Computed values

DFT (r2SCAN) predicts that ordered YP0.8Sb0.2 (space group R-3m, no. 166) has a V/N of 24.1 Å³/atom.

GFN1-xTB (tight binding) gives diamond-cubic Ge (space group Fd-3m) a V/N of 24.4 Å³/atom. In the lab, it shows a volume of 22.63 Å³/atom (diffraction).

DFT (r2SCAN) gives Zn2HgS3 (space group Cmc21) a V/N of 21.5 Å³/atom.

MACE-MPA-0 (machine-learned potential) gives Au3Al3Se5S (space group Cm, no. 8) a V/N of 22.8 Å³/atom.

PET-OMat-S (machine-learned potential) predicts that Fe2InGa3Se8 (space group C2, no. 5) has a V/N of 25.7 Å³/atom.

PET-OMat-S (machine-learned potential) predicts that Ce2Pt2In (space group P4/mbm, no. 127) has a V/N of 23.2 Å³/atom.

DFT (r2SCAN) predicts that LuScV2O8 (space group I-4, no. 82) has a V/N of 10.9 Å³/atom.

MACE-MPA-0 (machine-learned potential) gives Y6Al2O (space group Fm-3m, no. 225) a V/N of 24.8 Å³/atom.

HSE06+D3 predicts that La3ScH4I8 (space group Imm2, no. 44) has a V/N of 28.9 Å³/atom.

hybrid DFT (HSE06) gives Rb2KP (space group Cmcm, no. 63) a V/N of 38.6 Å³/atom.

PET-OMAD-S (machine-learned potential) predicts that HfZr2CN2 (space group I4/mmm, no. 139) has a V/N of 11.9 Å³/atom.

DFT-PBEsol predicts that Zr4Ti4Zn4Ga3Si (space group I222, no. 23) has a V/N of 16.3 Å³/atom.

DFT-PBEsol predicts that Ti4Hf2Ir4Co2Al3Ga (space group Fmm2, no. 42) has a V/N of 14.6 Å³/atom.

EAM (force field) predicts that Cu4Al (space group P-3m1) has a V/N of 12.0 Å³/atom.

PET-OMat-S (machine-learned potential) gives Zr3Ir2PdAl3 (space group P-62m, no. 189) a V/N of 17.7 Å³/atom.

HSE06+D3 gives Hf2TeSH2Br2 (space group Pm) a V/N of 19.6 Å³/atom.